{"compound": "MnFeGa", "space_group": "Pnma", "system": "(210) facet", "method": "r²SCAN", "E_ads(O) from r2SCAN [eV]": -0.76, "E_ads(N) from r2SCAN [eV]": -0.91, "nitrogen adsorption energy minus oxygen adsorption energy with the r2SCAN meta-GGA functional [eV]": -0.149}
{"compound": "Zn2SnS4", "space_group": "I-42m", "method": "a fit to the RPA's screening (on r2SCAN's bands)", "inverse screening length [Å⁻¹]": 1.25}
{"compound": "SrFe2(PO4)2", "space_group": "P2_1/c", "method": "r2SCAN+U", "magnetic moment [μB per atom]": 0.00}
{"compound": "Tb3GaS2", "space_group": "C2/m", "method": "HSE", "cell volume per atom [Å3/atom]": 22.9}
{"compound": "NbW8", "space_group": "I4/mmm", "method": "r²SCAN", "remark": "−2.16 eV on another face", "E_ads(Cl) from r2SCAN [eV]": -2.40}
{"compound": "In2SnBi", "space_group": "P4mm", "method": "r2SCAN+rVV10", "magnetic moment [μB per atom]": 0.00}
{"compound": "SrSiTeO6", "space_group": "P312", "system": "(10-11) facet", "method": "r2SCAN+rVV10", "remark": "may be polar", "specific surface energy [J/m^2]": 1.24}
{"compound": "orthorhombic CaZrO3", "method": "a search for hops corrected in HSE06 (with a learned potential, which alone relaxed some or all structures)", "remark": "here with no correction for the supercell's size", "HSE06 hybrid-functional 3D percolation barrier for oxygen vacancy hopping [eV]": 0.60}
{"compound": "double perovskite Ba2NiWO6", "method": "HSE", "theoretical minimum direct band gap [eV]": 4.60, "bandgap calculated with spin–orbit coupling (SOC) [eV]": 4.42, "lab value": "band gap 3.2 eV (powder, UV-visible diffuse reflectance)"}
{"compound": "Zr2GaC", "space_group": "P63/mmc", "method": "r²SCAN", "elongation of the equilibrium crystal habit": 1.2, "particle flatness (Wulff model)": 1, "proportion of the equilibrium particle surface occupied by the dominant facet type [%]": 41, "surface energy weighted by Wulff facet area fractions [J/m^2]": 1.88, "formation energy of a 5 nm nanoparticle [eV atom⁻¹]": -0.576, "ECS sphericity": 0.94}
{"compound": "CaIrIn", "space_group": "Pnma", "method": "r²SCAN", "magnetic moment [μB per atom]": 0.00}
{"compound": "Mg3ZrCu8", "space_group": "P3m1", "system": "(01-13) facet", "method": "r²SCAN", "specific surface energy [J/m^2]": 1.52}
{"compound": "Heusler Ru2CrGe", "system": "(110) facet", "method": "r²SCAN", "work function φ [eV]": 4.48}
{"compound": "Ba2La2Se5", "space_group": "Cmcm", "method": "r2SCAN+rVV10", "theoretical bandgap [eV]": 1.77}
{"compound": "CaCuGe2O6", "space_group": "C2/c", "method": "r²SCAN", "heat of formation [eV atom⁻¹]": -1.93}
{"compound": "MgZn3Te4", "space_group": "P-43m", "method": "r²SCAN", "cell volume per atom [Å3/atom]": 29.9}
{"compound": "RbGdPdO3", "space_group": "C2/m", "method": "r2SCAN+rVV10", "cell volume per atom [Å3/atom]": 15.7}
{"compound": "Ag16ZnGa6B8PoS32", "space_group": "I-4", "method": "r²SCAN", "bulk modulus [GPa]": 76}
{"compound": "AlCrW2O8", "space_group": "P2/c", "method": "r2SCAN+U", "theoretical bandgap [eV]": 1.42}
{"compound": "Ba2GeSe4", "space_group": "Pnma", "method": "r2SCAN+rVV10", "magnetic moment [μB per atom]": 0.00}
{"compound": "MnBe2", "space_group": "P63/mmc", "system": "(10-11) surface", "method": "r²SCAN", "specific surface energy [J/m^2]": 2.75}
{"compound": "ScMn6Si6", "space_group": "P6/mmm", "method": "r²SCAN", "density [g/cm³]": 5.35, "energy relative to competing phases [meV/atom]": 2, "atomization energy per atom [eV atom⁻¹]": 4.38, "total density of states (TDOS) at E_F [per eV per atom]": 0.21}
{"compound": "LuNi2Si2", "space_group": "I4/mmm", "system": "(001) facet, no spin", "method": "r²SCAN", "specific surface energy [J/m^2]": 1.98}
{"compound": "Cu16Hg7RhSi8Te24S8", "space_group": "Cm", "system": "(111) facet", "method": "r2SCAN+rVV10", "specific surface energy [J/m^2]": 0.48}